Simulation summary

DFT-LDA run on ZrTa3Si4 in Pmm2 finished: DOS near E_F (about ±0.2 eV) = 0.445 states/eV per atom
WC run on rocksalt zirconium monophosphide finished: DOS near E_F (about ±0.2 eV) = 0.469 states/eV per atom, ⟨v_F⟩ = 7.790 10⁵ m/s
DFT (r2SCAN) run on Mo2Fe2N in P4/mmm finished: DOS near E_F (about ±0.2 eV) = 0.830 states/eV per atom, spin polarization near E_F = 1.53 %, largest on-site spin moment = 1.688 μB
DFT (PBE) run on AlCoPtNi in Pmmm, -1% uniaxial strain along [001] finished: DOS near E_F (about ±0.2 eV) = 1.006 states/eV per atom, ⟨v_F⟩ = 2.362 10⁵ m/s, spin polarization near E_F = -63.63 %, largest on-site spin moment = 1.307 μB
DFT (PBEsol) run on zirconium monosilicide in Cmmm finished: DOS near E_F (about ±0.2 eV) = 0.468 states/eV per atom
PBE+D3(BJ) run on WNbS3Se in P3m1 finished: DOS near E_F (about ±0.2 eV) = 0.459 states/eV per atom
AM05 run on rocksalt zirconium nitride, uniaxially strained by +2.25% along [001] finished: DOS near E_F (about ±0.2 eV) = 0.334 states/eV per atom, ⟨v_F⟩ = 10.05 10⁵ m/s, total energy per atom referenced to zero strain = 9.167 meV per atom, stress along the uniaxial loading direction (positive for tension) = 10.69 GPa
DFT (PBE) run on tetragonal diplatinum silicide, (001) biaxial strain, ε = -0.5% finished: DOS near E_F (about ±0.2 eV) = 0.254 states/eV per atom, ⟨v_F⟩ = 10.47 10⁵ m/s, total energy per atom referenced to zero strain = 0.703 meV per atom, mean in-plane stress σ_∥ (positive = tensile) = -1.542 GPa
DFT (PBEsol) run on MgLaTl in P-62m, under uniaxial strain of +1.6% in the [11-20] direction, other dimensions fixed (remark: doubtful) finished: DOS near E_F (about ±0.2 eV) = 0.273 states/eV per atom
DFT (PBE) run on nickel finished: DOS near E_F (about ±0.2 eV) = 1.673 states/eV per atom, ⟨v_F⟩ = 2.822 10⁵ m/s, spin polarization near E_F = -78.99 %, Voigt–Reuss–Hill shear modulus = 96.21 GPa, Young's modulus (Voigt–Reuss–Hill average) = 249.0 GPa, single-crystal elastic constant C11 = 281.8 GPa; vs measured: shear modulus = 80 GPa, Young's modulus = 210 GPa (approximate), C11 = 247 GPa (fcc)
DFT (r2SCAN) run on Li6CO in P-6m2 finished: DOS near E_F (about ±0.2 eV) = 0.080 states/eV per atom
DFT (PBEsol) run on PtNi3Si4 in Pm, on the lattice of PtNi3Ge4 finished: DOS near E_F (about ±0.2 eV) = 0.314 states/eV per atom
DFT-LDA run on antimony in I41/amd finished: DOS near E_F (about ±0.2 eV) = 0.514 states/eV per atom, ⟨v_F⟩ = 14.32 10⁵ m/s
DFT (PBE) run on ordered W0.625Mo0.375 in P2, shear strain of +1.12% between the [001] and [010] directions finished: DOS near E_F (about ±0.2 eV) = 0.507 states/eV per atom, total energy per atom referenced to zero strain = 0.857 meV per atom, τ = 1.504 GPa
DFT (PBE) run on Fe3Co2Ni in P4/mmm finished: DOS near E_F (about ±0.2 eV) = 1.049 states/eV per atom, spin polarization near E_F = -70.53 %, largest on-site spin moment = 2.806 μB
DFT (r2SCAN) run on iron monoaluminide in Pm-3m, (001) biaxial strain, ε = +2% finished: DOS near E_F (about ±0.2 eV) = 1.036 states/eV per atom, ⟨v_F⟩ = 3.418 10⁵ m/s, spin polarization near E_F = -65.63 %, largest on-site spin moment = 2.131 μB; vs measured: unstrained FeAl (Pm-3m): ordered moment = 0 μB (for Fe)